DFT results

crystal	symmetry	functional	remark	calculated bandgap energy [eV]	experiment
NaSbTe₂	Cc	G0W0 with spin-orbit coupling	-	0.95	NaSbTe2 (alloy, Fm-3m): band gap 0.47 eV
SnAl₂S₄	I4	HSE	-	2.74	-
NbSbO₄Cl₂	Pm	r²SCAN+rVV10	-	2.00	-
SrTlGe	P3m1	r²SCAN	-	0.00	-
SnBa₃N	P6₃/mmc	r²SCAN	-	0.00	-
potassium tribromide	Pnnm	DD-r²SCANH with spin-orbit coupling	-	4.28	-
ScICl₄	C2/c	HSE	-	2.87	-
ScTeCl	Cmcm	vdW-DF3-opt2	-	0.17	-
Y₂C₂O₁₀S	C2	G0W0 with spin-orbit coupling	-	8.91	-
Al₂Cs₂As₂O₇	P3̄m1	HSE	-	5.52	-
yavapaiite-type BaHfP₂O₈	-	HSE	-	6.82	-
MoWTiC₃	R3m	r²SCAN	-	0.00	-
Ti₃Sc₂Ca₃O₁₂	P1	r²SCAN	-	3.15	-
potassium hexachloroplumbate	P3̄1m	HSE	-	2.77	-
In₂ErPm	Fm3̄m	r²SCAN	4f levels left out	0.00	-
gold(III) oxide	Fdd2	HSE	-	2.52	-
TaCa₂Na₃O₆	Fddd	HSE	-	5.93	-
ZnSnTeO6	P312	HSE	-	3.40	-
RhAsS	P213	r²SCAN+rVV10	-	1.45	RhAsS (phase not stated): band gap 1.2 eV
KBiHf2O6	R3	HSE	-	4.84	-
BaGaH5	Pmn21	HSE	-	4.17	-
ScMg₂SbO₆	R3	G0W0 with spin-orbit coupling	-	6.18	-
GaAuZr	P6̄m2	r²SCAN	-	0.00	-
TcMg₂LiN₄	I4̄2m	r²SCAN	-	2.19	-